Compound, Symmetry, Method, Volume [Å³/atom], observed
anti-Ruddlesden-Popper Sr4P2O, I4/mmm, r2SCAN+rVV10, 26.1, -
B-Nb2O5, -, r²SCAN, 12.1, volume = 11.91 Å³/atom (diffraction)
Lu3S4, Pm-3m, PBE, 22.0, -
MgIn2S4, Imma, r2SCAN+rVV10, 22.0, MgIn2S4 (Fd-3m): volume = 21.80 Å³/atom (diffraction)
Ti2VO6, I41/amd, r2SCAN+U, 11.3, -
VCoNi5, "Cm, no. 8", r²SCAN, 10.8, -
YRhSi3, "I4mm, no. 107", r²SCAN, 16.9, -
ThTiAsH, "P4/nmm, no. 129", r²SCAN, 17.3, -
RhCdH, "P4/mmm, no. 123", r²SCAN, 12.2, -
BaPdSi3, "I4mm, no. 107", r²SCAN, 19.9, -
LiNiSi2, Cmcm, PBE, 13.1, -
Cr2F5, C2/c, r2SCAN+U, 12.8, volume = 12.85 Å³/atom (diffraction)
La2PbBr, "R-3m, no. 166", PBE, 33.5, -
CsKS3, "Cmc21, no. 36", r2SCAN+rVV10, 30.7, -
Sm2LuO4I, "Cmcm, no. 63", PBE, 18.7, -
K2Te3, "Cmc21, no. 36", r2SCAN+rVV10, 36.9, K2Te3 (Pnma): volume = 38.32 Å³/atom (diffraction)